* Sr2Ca2In2N (No. 141): r2SCAN meta-GGA incompressibility 42 GPa
* 2H-AuAlO2 (P63/mmc): HSE06 hybrid DFT calculated E_g (direct) 2.64 eV
* Sr4Ir6O19 (I23), (211) surface: DFT (PBEsol) surface formation energy 1.17 J/m2
* Ag2Zn(CO3)2 (No. 148), As atom occupying an O lattice site (AsO): r2SCAN, against HSE06's band edges donor CTL below the CB minimum 1.66 eV, defect acceptor level above the valence band edge 2.23 eV, ionization energy of the deepest defect level, measured from the nearer band edge 1.48 eV
* Ag2CdSiTe4 (No. 121): r2SCAN+rVV10 degree of elongation of the equilibrium particle shape 1, flatness of the Wulff construction 1.31, area fraction of the dominant facet family in the Wulff shape 32 %, surface energy weighted by Wulff facet area fractions 0.41 J/m2, formation energy of a 5 nm nanoparticle -0.078 eV per atom, particle sphericity from the Wulff construction 0.94
* FeRu16Si15 (No. 225): r2SCAN meta-GGA E_form -0.63 eV per atom
* HfTi5C4 (No. 12), N interstitial defect (N(i)): r2SCAN meta-GGA binding energy of an extra nitrogen atom to the host lattice 4.59 eV, ΔV on adding one N atom -1.3 Å3, N-induced change in net cell magnetic moment (one atom added) 0.00 Bohr magnetons
* Ti2VO4 (No. 43): r2SCAN+U+rVV10 incompressibility 181 GPa
* chalcopyrite CuInTe2: r2SCAN+rVV10 calculated E_g (direct) 0.46 eV; vs measured: band gap 0.95 eV
* Sc2SiSe (Cmcm): r2SCAN meta-GGA E_form -1.37 eV per atom
* M'-YTaO4 (No. 13), element: Cu: the filling of voids (a learned potential's choice of filling) number of Cu atoms inserted per formula unit 1
* stannite-type CuZn2InS4: r2SCAN meta-GGA E_form -0.81 eV per atom